Calculated properties

| Compound | Symmetry | Case | Functional | Result | measured |
|---|---|---|---|---|---|
| CuRh2Al | Fm-3m | - | r2SCAN meta-GGA | crystal density 9.493 g/cm3; mean distance to the closest neighbouring atom 2.563 Å; unit-cell edge length a 5.919 Å; mean distance between the copper site and the 8 closest atoms 2.563 Å | - |
| SbNO | I212121 | - | HSE06 hybrid DFT | crystal density 4.088 g/cm3; mean distance to the closest neighbouring atom 1.927 Å; unit-cell edge length a 5.357 Å; unit cell dimension b 5.831 Å; c lattice constant 7.893 Å; mean distance between the antimony site and the 4 closest atoms 1.928 Å | - |
| Sc6Lu2InS3 | C2/m | - | r2SCAN meta-GGA | crystal density 5.201 g/cm3; mean distance to the closest neighbouring atom 2.726 Å; unit-cell edge length a 6.029 Å; unit cell dimension b 10.45 Å; c lattice constant 8.661 Å; conventional unit cell angle β 103.7 deg | - |
| α-PbO2-type magnesium hydride | - | initial structure: Pbcn | r2SCAN meta-GGA | crystal density 1.486 g/cm3; mean distance to the closest neighbouring atom 1.903 Å; unit-cell edge length a 4.463 Å; unit cell dimension b 5.387 Å; c lattice constant 4.891 Å; min. NN distance for Mg 1.903 Å | a = 4.521, b = 5.438, c = 4.934 Å (295 K, powder diffraction, on the paper's own axes); MgH2 (P42/mnm): density 1.44 g/cm³ |
| TiW | Fd-3m | - | r2SCAN meta-GGA | crystal density 11.99 g/cm3; mean distance to the closest neighbouring atom 2.752 Å; unit-cell edge length a 6.355 Å; mean distance between the titanium site and the 8 closest atoms 2.752 Å | - |
| CdB2TiO6 | R-3 | - | r2SCAN meta-GGA | crystal density 4.570 g/cm3; mean distance to the closest neighbouring atom 1.529 Å; unit-cell edge length a 4.791 Å; c lattice constant 15.24 Å; mean distance between the titanium site and the 6 closest atoms 1.962 Å | - |
| CsCdAs | C2/m | - | r2SCAN meta-GGA | crystal density 4.821 g/cm3; mean distance to the closest neighbouring atom 3.017 Å; unit-cell edge length a 15.00 Å; unit cell dimension b 4.531 Å; c lattice constant 6.666 Å; conventional unit cell angle β 103.1 deg | - |
| Zr3IrZnNiAl3 | P-6 | - | r2SCAN meta-GGA | crystal density 7.349 g/cm3; mean distance to the closest neighbouring atom 2.611 Å; unit-cell edge length a 6.730 Å; c lattice constant 3.864 Å; mean distance between the zinc site and the 9 closest atoms 2.769 Å | - |
| Ag2Ga2S3Te | C2 | - | r2SCAN meta-GGA | crystal density 5.104 g/cm3; mean distance to the closest neighbouring atom 2.399 Å; unit-cell edge length a 12.12 Å; unit cell dimension b 5.798 Å; c lattice constant 6.045 Å; conventional unit cell angle β 117.5 deg | - |
| RbZnCdBO3Cl2 | R3 | - | HSE06 hybrid DFT | crystal density 3.034 g/cm3; mean distance to the closest neighbouring atom 1.964 Å; unit-cell edge length a 5.108 Å; c lattice constant 28.56 Å; Zn–neighbour distance averaged over the 3 closest atoms 1.953 Å; Cd–neighbour distance averaged over the 3 closest atoms 2.178 Å | - |
| Hf3Zr5S4 | Cm | - | r2SCAN meta-GGA | crystal density 7.775 g/cm3; mean distance to the closest neighbouring atom 2.586 Å; unit-cell edge length a 12.09 Å; unit cell dimension b 6.973 Å; c lattice constant 5.676 Å; conventional unit cell angle β 90.04 deg | - |
| Y3PtGa3Si2 | P-62m | - | r2SCAN meta-GGA | crystal density 6.963 g/cm3; mean distance to the closest neighbouring atom 2.742 Å; unit-cell edge length a 6.899 Å; c lattice constant 4.207 Å; mean distance between the platinum site and the 9 closest atoms 2.742 Å | - |
| Mg2CdZn2Se5 | R3m | - | r2SCAN meta-GGA | crystal density 4.503 g/cm3; mean distance to the closest neighbouring atom 2.516 Å; unit-cell edge length a 4.146 Å; c lattice constant 51.04 Å; mean distance between the selenium site and the 4 closest atoms 2.545 Å | - |
| Zr2TiCu | P4/mmm | - | r2SCAN meta-GGA | crystal density 6.508 g/cm3; mean distance to the closest neighbouring atom 2.894 Å; unit-cell edge length a 3.099 Å; c lattice constant 7.808 Å; mean distance between the copper site and the 8 closest atoms 2.853 Å | - |
| Pd5Al | P4/mmm | - | r2SCAN meta-GGA | crystal density 10.57 g/cm3; mean distance to the closest neighbouring atom 2.660 Å; unit-cell edge length a 2.827 Å; c lattice constant 10.99 Å; mean distance between the palladium site and the 12 closest atoms 2.774 Å | - |
| IrRhZnGa | F-43m | +1.5% isotropic strain within the (110) plane | r2SCAN meta-GGA | crystal density 13.02 g/cm3; mean distance to the closest neighbouring atom 2.587 Å; distance from gallium to the closest atom in its first coordination shell 2.585 Å; largest Ga–ligand distance in the first coordination shell 2.639 Å; lattice strain perpendicular to the (110) planes -1.238 % | - |